Ga36AsN35 (P3m1); r2SCANh; theoretical bandgap 2.46 eV
PrCrGe3 (P63/mmc); r²SCAN; volume 19.5 A^3/atom; vs experiment: volume = 18.63 Å³/atom (295 K, diffraction)
La4AgTe3(111) surface (P2/c); r²SCAN; γ_surf 0.66 J/m2
iridium oxide (IrO2) (P42/mnm), (210) face; r2SCAN+rVV10; work function φ 5.76 eV
Sc4SeS2 (R-3m); r²SCAN; ρ 3.87 g/cm^3; ΔE vs. competing phases 33 meV/atom; E_coh 5.23 eV atom⁻¹; electronic density of states at the Fermi level N(E_F) 0.46 per eV per atom
InSbSe (P21/m); HSE06; theoretical bandgap 1.34 eV
chalcopyrite copper aluminum ditelluride; r²SCAN; volume 27.4 A^3/atom
Mg5CdO6 (C2/m); HSE06; theoretical min. direct gap 5.06 eV
RbNaO (P4/nmm); r²SCAN; modulus of rigidity 18 GPa; elastic modulus 47 GPa
fct CoPt; r²SCAN; total magnetic moment per atom 1.23 Bohr magnetons per atom; vs experiment: net moment = 1.2 μB/atom
ordered Cu2Cd0.5Zn0.5SiS4 (P-42m); r2SCAN, without spin-orbit coupling, averaged at 300 K, over all directions; average effective mass of holes 1.11 m₀
Ca3GaO (Pm-3m); r²SCAN; modulus of rigidity 43 GPa; elastic modulus 103 GPa
AgBi3S5 (C2/m), (001) surface; r²SCAN; γ_surf 0.35 J/m2
Th2CI3 (C2/m); r2SCAN+D4; volume 33.9 A^3/atom
Cu2ZnSnTeSe3 (Cm); r2SCAN+rVV10; ρ 5.83 g/cm^3; ΔE vs. competing phases 30 meV/atom; E_coh 3.40 eV atom⁻¹; electronic density of states at the Fermi level N(E_F) 0.01 per eV per atom
Sm2MgPdO6 (P21/c), vanadium atom occupying a Pd lattice site; the study of a defect (r2SCAN, against HSE06's band edges); E_form (mid-gap Fermi level, growth conditions favoring the defect) 0.57 eV
In2GeS4 (C2/m); r²SCAN; bulk elastic modulus 58 GPa
Ti4GaC3 (P63/mmc), neutral vacancy on the Ga sublattice, Ga-rich; r²SCAN; formation energy 2.75 eV
ordered Sc0.25Al0.75N (Cm); HSE06; theoretical bandgap 5.03 eV
orthorhombic sodium tantalate (Pnma); r²SCAN; E_form -2.91 eV atom⁻¹; vs experiment: formation enthalpy = -2.856 eV/atom (orthorhombic perovskite, powder, 298 K, oxide melt solution calorimetry with thermochemical cycle)
La4YIrSb2 (Pnma), no spin; r²SCAN; theoretical bandgap 0.00 eV
Mn3As2(100) surface (C2/m); r²SCAN; work function φ 4.42 eV
Ti4SnO10 (P-1); py-sc-fermi, on r2SCAN's energies with HSE06's band edges; electron chemical potential at room temperature measured from the top of the valence band 0.81 eV; base-10 logarithm of the hole carrier concentration per cubic centimeter at room temperature 6.3
Mg2NiZn3 (R-3m); r2SCAN+rVV10; ρ 5.68 g/cm^3; ΔE vs. competing phases -40 meV/atom; E_coh 2.51 eV atom⁻¹; electronic density of states at the Fermi level N(E_F) 0.29 per eV per atom
Pr3Re2O9 (P-1); r²SCAN; ρ 8.17 g/cm^3; ΔE vs. competing phases -5 meV/atom
ScMn6Sn4Ge2 (P6/mmm); r²SCAN; theoretical bandgap 0.00 eV
AgMg2AlS4 (I-42m); r2SCAN+rVV10; ρ 2.98 g/cm^3; ΔE vs. competing phases 22 meV/atom; E_coh 4.13 eV atom⁻¹
Ag4Sn (I4/m); r2SCAN+rVV10; volume 18.1 A^3/atom
ScF3 (Pm-3m); r2SCAN+rVV10; ρ 2.60 g/cm^3; E_coh 5.99 eV atom⁻¹; vs experiment: density = 2.5 g/cm³, cohesive energy = 5.86 eV per atom (heats of formation)
YFe2Al (Pmma); r²SCAN; E_form -0.24 eV atom⁻¹
GdSn2 (Cmcm); r²SCAN; ρ 8.14 g/cm^3; ΔE vs. competing phases -13 meV/atom; E_coh 4.10 eV atom⁻¹; electronic density of states at the Fermi level N(E_F) 0.38 per eV per atom
GaAl2Sb3 (Cc); r²SCAN; volume 29.3 A^3/atom